DFT results

According to DFT (PBEsol), rhombohedral hafnium niobium oxide (HfNbO4) (R-3m, #166) has an atomic volume of 10.3 Å^3/atom.
At the SevenNet-l3i5+D3(BJ) (machine-learned potential) level, orthorhombic ordered Hf0.25Ti0.75O2 (Cmmm, #65) (+3% biaxial strain in the (100) plane) shows an atomic volume of 11.5 Å^3/atom.
Experiment gives unstrained TiFeO3 (R-3) a volume of 10.53 Å³/atom (diffraction). At the DFT (PBEsol) level, TiFeO3 (R3c) (+2.25% biaxial strain in the (0001) plane) shows an atomic volume of 10.3 Å^3/atom.
In the lab, unstrained SiO2 (P3221) shows a volume of 12.58 Å³/atom (298 K, diffraction). According to DFT-LDA, SiO2 (C2) (+2% biaxial strain in the (001) plane) has an atomic volume of 17.0 Å^3/atom.
As measured, unstrained SrNbO3 (Pnma) has a volume of 13.07 Å³/atom (diffraction). At the DFT (PBE) level, cubic SrNbO3 (+1% biaxial strain in the (001) plane) shows an atomic volume of 13.6 Å^3/atom.
At the MACE-MPA-0 (machine-learned potential) level, orthorhombic cadmium zinc oxide (CdZn2O3) (Cmc2_1, #36) (+2% biaxial strain in the (001) plane) shows an atomic volume of 14.0 Å^3/atom.
According to PET-OMAD-S (machine-learned potential), orthorhombic ordered Mg0.5Zn0.5O (Pmmn, #59) (+1.2% uniaxial strain along [001]) has an atomic volume of 9.6 Å^3/atom.
According to r²SCAN+rVV10, Sn2AsBr (Amm2) (at 0.5 GPa) has an atomic volume of 26.9 Å^3/atom.
According to PW91, tetragonal titanium tungsten oxide (TiWO5) (I4mm, #107) has an atomic volume of 17.7 Å^3/atom.
At the MACE-MPA-0 (machine-learned potential) level, Be3ZnO4 (I-42m) shows an atomic volume of 8.2 Å^3/atom.
In the lab, AcBr3 (P63/m) shows a volume of 33.06 Å³/atom (diffraction). At the DFT (PBEsol) level, hexagonal actinium bromide (AcBr3) (P6_3/m, #176) shows an atomic volume of 32.6 Å^3/atom.
Experimentally, AgBr (Fm-3m) has a volume of 24.04 Å³/atom (diffraction). According to r²SCAN+SOC, rock-salt AgBr (Fm-3m) has an atomic volume of 24.2 Å^3/atom.
According to DFT-LDA, monoclinic Ge3N2P2 (P2_1/m, #11) has an atomic volume of 16.1 Å^3/atom.
At the SevenNet-0 (machine-learned potential) level, orthorhombic ordered Hf0.5Ti0.5Si (Pmn2_1, #31) (+1% uniaxial strain along [100]) shows an atomic volume of 16.1 Å^3/atom.
As measured, Ru (P63/mmc) has a volume of 13.55 Å³/atom (diffraction). According to EAM (force field), Ru (Im-3m) has an atomic volume of 13.4 Å^3/atom.
At the DFT-LDA level, trigonal Al2NP (P3m1, #156) (+2% biaxial strain in the (0001) plane) shows an atomic volume of 15.1 Å^3/atom.
In experiments on unstrained WSe2 (P63/mmc), the volume is 20.26 Å³/atom (diffraction). According to GFN1-xTB (tight binding), 2H-WSe2 (P6_3/mmc, #194) (+1.6% uniaxial strain along [1-100]) has an atomic volume of 19.1 Å^3/atom.
At the PET-OMat-S (machine-learned potential) level, hexagonal Ge3Hf3N8 (P-6, #174) (-1% biaxial strain in the (0001) plane) shows an atomic volume of 14.7 Å^3/atom.
According to MACE-MPA-0 (machine-learned potential), monoclinic ordered Hf0.25Ti0.75Si (P2_1/m, #11) has an atomic volume of 15.4 Å^3/atom.
At the DFT (PBEsol) level, orthorhombic TiNbSiGe (Pmm2, #25) (-2% biaxial strain in the (001) plane) shows an atomic volume of 15.1 Å^3/atom.
According to MACE-MPA-0 (machine-learned potential), orthorhombic niobium titanium silicide (NbTi3Si8) (Pmm2, #25) has an atomic volume of 14.5 Å^3/atom.
At the EAM (force field) level, hexagonal TaWCo6 intermetallic (P-6m2, #187) (+1.5% biaxial strain in the (11-20) plane) shows an atomic volume of 12.3 Å^3/atom.
In the lab, AlAs (F-43m) shows a volume of 22.67 Å³/atom (diffraction). According to PET-OMAD-S (machine-learned potential), SC16 AlAs has an atomic volume of 21.0 Å^3/atom.
As measured, unstrained ScN (Fm-3m) has a volume of 10.94 Å³/atom (diffraction). According to DFT (PBE), rock-salt ScN (Fm-3m) (-0.8% uniaxial strain along [110]) has an atomic volume of 11.5 Å^3/atom.
At the RPBE level, rhombohedral indium gallium aluminum oxide (InGaAl2O6) (R3, #146) (+1% uniaxial strain along [0001]) shows an atomic volume of 10.4 Å^3/atom.
According to PET-OMat-S (machine-learned potential), CsTiICl2 (P4/mmm) has an atomic volume of 31.7 Å^3/atom.
In experiments on PdSi (Pnma), the volume is 14.51 Å³/atom (diffraction). At the PW91 level, cubic palladium silicide (PdSi) (F-43m, #216) shows an atomic volume of 20.4 Å^3/atom.
At the DFT (PBEsol) level, orthorhombic TlInAsBr (Fmmm, #69) shows an atomic volume of 27.8 Å^3/atom.
At the DFT (PBEsol) level, Ta5ZrC3Si3 (Cm) shows an atomic volume of 14.0 Å^3/atom.
At the rigid-ion Morse (force field) level, infinite-layer CaCoO2 (P4/mmm, #123) (-2% uniaxial strain along [100]) shows an atomic volume of 12.1 Å^3/atom.
At the DFT-LDA level, CsCl-type ScAl (+1.2% biaxial strain in the (001) plane) shows an atomic volume of 18.3 Å^3/atom.
According to PET-OMAD-S (machine-learned potential), SnWO5 (Pmn21) (at 6 GPa) has an atomic volume of 13.6 Å^3/atom.